First-principles data

Crystal & Space group & Theory & Remark & E$_{form}$ [eV per atom] & experimental value \\
\hline
tetragonal Sr$_2$NiSO$_6$ & I4/m & DFT (r2SCAN) & doubtful & -1.97 & - \\
rhombohedral LuRhH$_6$ & R-3m & hybrid DFT (HSE06) & doubtful: it includes the strain energy of another functional's geometry & -0.45 & - \\
rhombohedral InGeTe$_3$ & R-3 & DFT (r2SCAN) & doubtful: it includes the strain energy of another functional's geometry & -0.27 & - \\
cubic LiNbOsSn & F-43m & DFT (PBEsol) & - & -0.31 & - \\
VTi2Si2C5 & P3m1 & SOGGA11 & - & -0.17 & - \\
C12H16CdN2O8 & C2/m & PBEsol+D3 & doubtful: it includes the strain energy of another functional's geometry & -0.58 & - \\
trigonal Sc$_2$CuIn$_3$ & P3m1 & DFT (LDA) & - & -0.42 & - \\
tetragonal TaPt$_6$Sb & P4/mmm & MACE-MPA-0 (machine-learned potential) & - & -0.41 & - \\
monoclinic Sr$_2$Ni$_3$O$_8$ & C2/m & DFT (PBEsol) & - & -1.49 & - \\
BiGaSO6 & P312 & DFT (LDA) & - & -1.57 & - \\
Hf3TaSn2 & P-3m1 & WC & doubtful: it includes the strain energy of another functional's geometry & -0.27 & - \\
monoclinic Pd$_2$PtGa$_2$ & C2 & revTPSS & doubtful: it includes the strain energy of another functional's geometry & -0.51 & - \\
cubic UCoSb & F-43m & DFT (PBEsol) & - & -0.23 & - \\
trigonal Ge$_2$SnS$_2$Te & P3m1 & hybrid DFT (HSE06) & doubtful: it includes the strain energy of another functional's geometry & -0.14 & - \\
hexagonal SiP$_2$O$_7$ & P6$_3$/m & DFT (LDA) & doubtful: it includes the strain energy of another functional's geometry & -2.71 & - \\
tetragonal Bi$_2$O$_2$Se & I4/mmm & MACE-MPA-0 (machine-learned potential) & - & -1.10 & formation enthalpy = -437.7 kJ/mol (298 K, temperature dependence of measured decomposition pressure) \\